First-principles data

formula; symmetry; system; functional; remark; result; measured
lead fluoride (PbF2); Fm-3m; -; SCAN; without LO-TO splitting; highest-frequency Γ mode without LO–TO splitting 254 cm^-1; highest zone-centre phonon 257 cm⁻¹ (300 K, Raman scattering)
A15 Mo3Al; Pm-3n; -; MS2; -; mean atomic volume 15.0 Å^3/atom; -
columbite manganese niobate; -; -; revPBE; -; mean atomic volume 12.2 Å^3/atom; volume 11.73 Å³/atom (diffraction)
β-Ti3Au; -; -; optB86b-vdW; -; site-resolved spin magnetic moment of Ti 0.00 Bohr magnetons; -
c-boron phosphide; -; -; HSEsol; -; bulk elastic modulus 179 GPa; bulk modulus 179 GPa (cubic zinc-blende, single crystal, 300 K, single-crystal synchrotron XRD in diamond anvil cell)
columbite-type magnesium niobate; -; -; DFT (LDA); -; E_form -3.07 eV/atom; formation enthalpy -2576 kJ/mol, or -2.966 eV/atom (powder, DSC heat of reaction of MgO with Nb2O5)
Li2WO3(TeO3); P21/c; -; DFT-PBEsol; -; "a-axis length 5.351 Å; b lattice parameter 12.959 Å; c lattice constant 8.493 Å; β 125.24 °"; -
KYbW2O8; C2/c; -; r²SCAN+rVV10; -; E_form -2.72 eV/atom; -
Rb3Ti3O(PO4)3(P2O7); Pca21; -; DFT-r2SCAN; -; E_form -2.77 eV/atom; -
cubic Laves phase ytterbium dialuminide; -; -; PBE0; -; a-axis length 7.964 Å; a = 7.884 Å (powder XRD)
brucite magnesium hydroxide; P-3m1; -; HSEsol; the highest of several in any direction; LO phonon frequency at Γ 3888 cm^-1; -
orthorhombic iodine; -; -; r²SCAN+rVV10; -; cohesion energy 1.45 eV/atom; cohesive energy 1.11 eV per atom (0 K)
MnP-type iridium monosilicide; -; -; B3LYP; -; "a-axis length 5.588 Å; b lattice parameter 3.361 Å; c lattice constant 6.274 Å"; a = 5.546 Å (powder, on the paper's own axes)
strontium peroxide (SrO2); I4/mmm; -; B3LYP; -; E_form -2.05 eV/atom; formation enthalpy -633.4 kJ/mol, or -2.188 eV/atom (298 K)
seligmannite (PbCuAsS3); -; -; vdW-DF-cx; -; "a-axis length 7.626 Å; b lattice parameter 7.993 Å; c lattice constant 8.618 Å"; a = 7.634 Å (X-ray back-reflection, on the paper's own axes)
Re2P; Pnma; -; RPBE; -; mean atomic volume 14.0 Å^3/atom; volume 13.62 Å³/atom (diffraction)
Cu3CdTi4O12; Im-3; -; DFT-HSE06; -; site-resolved spin magnetic moment of Cu 0.74 Bohr magnetons; -
cervantite (antimony tetroxide); -; -; MACE-MPA-0 (a learned potential that was trained on PBE), at its own relaxed structure and not DFT's; -; E_form -1.32 eV/atom; formation enthalpy -214 kcal/mol for Sb2O4 (orthorhombic, 298 K)
half-Heusler titanium cobalt antimonide; F-43m; -; optB86b-vdW; -; mean atomic volume 16.7 Å^3/atom; -
KAg2SbS3; P-1; on the r2SCAN structure; G₀W₀@PBE; -; theoretical bandgap 2.64 eV; -
Be4Si2O7(OH)2; Cmc21; -; RPBE; -; "shear modulus (isotropic average) 71.3 GPa; polycrystalline Young's modulus E 164 GPa; ν_iso 0.153; C11 226 GPa; C12 24.3 GPa; C13 29.8 GPa"; -
bismuthinite (bismuth sulfide); -; -; r²SCAN+rVV10; of the electrons alone, at long wavelengths; "optical refractive index 3.45; optical anisotropy Δn 0.512"; -
srebrodolskite (dicalcium ferrite); -; -; PBE0; -; site-resolved spin magnetic moment of Fe 3.94 Bohr magnetons; ordered moment 4.5 μB (for Fe, 4.2 K)
Li2PbGeS4; I-42m; on the r2SCAN structure; QSGW with the vertex; -; theoretical bandgap 3.80 eV; optical gap 2.41 eV (reported as an indirect gap, at an unstated temperature)
double perovskite lanthanum magnesium titanate; -; on the r2SCAN structure; an optimally tuned hybrid with spin-orbit coupling; -; theoretical bandgap 5.43 eV; -
Ba3Sr2Ti5O15; C2/m; -; r²SCAN+rVV10; -; "a-axis length 16.744 Å; b lattice parameter 5.586 Å; c lattice constant 6.842 Å; β 105.80 °"; -
phosphorus pentaselenide (P2Se5); P2_1/c; -; revPBE+D3; -; mean atomic volume 23.4 Å^3/atom; volume 26.97 Å³/atom (295 K, diffraction)
chromium(III) fluoride (CrF3); R-3c; -; DFT-HSE06; -; mean atomic volume 12.5 Å^3/atom; -
rocksalt silver chloride; -; -; RPBE; -; bulk elastic modulus 30 GPa; bulk modulus 44.19 GPa (rock salt, single crystal, 293 K, adiabatic, ultrasonic pulse)
clinopyroxene CaFeSi2O6; -; -; vdW-DF-cx; -; E_form -2.61 eV/atom; formation enthalpy -2839 kJ/mol (clinohedenbergite, 298 K, assessed, adjusted to phase-equilibrium data)
iodine monochloride (ICl); P2_1/c; -; HSE06, corrected for spin-orbit coupling; it relaxed far from the starting structure; theoretical Eg (direct) 3.01 eV; -
cubic vanadium monoxide; -; -; DFT-r2SCAN; -; cohesion energy 5.97 eV/atom; cohesive energy 6.1555 eV per atom (cubic, 0 K)